First-principles data

## hcp cobalt (P6₃/mmc, No. 194), strained +4.5% in shear between [1-100] and [0001]
r²SCAN results
remark: doubtful: the cells may differ in a second way, such as a distortion that only some of them made, so their differences needn't come from the stated change
net moment: 1.74 μB/atom
measured: unstrained Co (P63/mmc): saturation moment per atom = 1.71 μB

## BeCd₂MgSSe₃ (Pm, No. 6)
r2SCAN+SOC results
energy of formation: -0.91 eV/atom

## Mn₄SSeTe₂ (R3m, No. 160), keeping the Zn₄SSeTe₂ lattice
r²SCAN results
calculated band gap: 0.00 eV

## Ag₂Sr₂AsPO₈ (Amm2, No. 38)
HSE06 results
mean distance from P to its 4 nearest neighbours: 1.548 Å

## intermetallic ZrPt₅ (Cmmm, No. 65)
HSEsol results
density of states within about 0.2 eV of the Fermi level: 0.498 states/eV per atom

## LuRh₂PtB (lutetium rhodium platinum boride) (P4/mmm, No. 123)
r²SCAN results
density of states within about 0.2 eV of the Fermi level: 0.053 states/eV per atom

## ordered InBr₀.₂₅Cl₀.₇₅ (Cm, No. 8)
SevenNet-l3i5 (machine-learned potential) results
energy of formation: -0.84 eV/atom

## Cs2NaLi3F6 (C2)
r²SCAN results
remark: doubtful
hole mass (harmonic mean over directions): 1.807 m_e

## NaOsF₆ (sodium osmium fluoride) (R-3m, No. 166)
PBEsol results
remark: without LO-TO splitting
top optical phonon: 673 cm-1

## BaIrRhO6 (P312), +0.5% uniaxial strain along [0001]
HSE06 results
volume: 14.9 Å³/atom

## LaCN2I (P21/m)
r²SCAN results
energy of formation: -1.19 eV/atom

## intermetallic PdIn₂ (I4/mcm, No. 140), +0.8% (100) biaxial strain
MACE-MPA-0 (machine-learned potential) results
remark: without LO-TO splitting
top optical phonon: 174 cm-1

## intermetallic Cr₂Ir (Cmcm, No. 63)
r²SCAN results
density of states within about 0.2 eV of the Fermi level: 1.030 states/eV per atom

## Zn₂HgCdMg₂Te₆ (P2, No. 3)
HSE06 results
calculated band gap: 1.11 eV

## ScIr2Ga (Fm-3m), +1% biaxial strain in the (110) plane
HSE06 results
density of states within about 0.2 eV of the Fermi level: 0.069 states/eV per atom
energy relative to the unstrained cell: 3.728 meV/atom
mean in-plane stress, positive in tension: 3.956 GPa

## Y₂SiSe (P4/mmm, No. 123)
r²SCAN results
lattice constant a: 4.113 Å
lattice constant c: 5.792 Å
density: 4.828 g/cm³
mean distance to the nearest neighbour: 2.896 Å

## YHfN (P-6m2)
HSE06 results
calculated band gap: 0.00 eV

## intermetallic MnAu₂ (I4/mmm, No. 139)
r²SCAN results
density of states within about 0.2 eV of the Fermi level: 0.319 states/eV per atom
mean Fermi velocity: 8.666 10⁵ m/s
spin polarisation near the Fermi level: -13.71 %
largest spin moment on one atom: 4.223 μB
measured: ordered moment = 3 μB (CaC2 type, for Mn)

## Nb5Cu (Cmmm), on the lattice of V5Cu
r²SCAN results
mean distance to the nearest neighbour: 2.482 Å
mean distance from the Nb site to its first shell of neighbours: 2.718 Å

## Cd3In2GaP3Se3 (Cm)
r2SCAN+SOC results
hole mass (harmonic mean over directions): 0.188 m_e
energy of mixing from CdInPSe and CdGaPSe in the R3m structure: -2.781 meV/atom

## intermetallic Sr₂Au (I4/mcm, No. 140)
LDA results
remark: doubtful: it includes the strain energy of another functional's geometry
energy of formation: -0.52 eV/atom

## ordered Mg₀.₅Zn₀.₅S (R-3m, No. 166)
r²SCAN results
volume: 22.8 Å³/atom

## NiAs-type scandium monotelluride, +2% strain along [1-100], no Poisson relaxation
v2-sregTM results
remark: doubtful
mean Fermi velocity: 2.791 10⁵ m/s

## HfSnS₄ (hafnium tin sulfide) (P3m1, No. 156), +1.5% equibiaxial strain in (0001), other strain components zero
evGW0@r2SCAN results
calculated band gap: 2.32 eV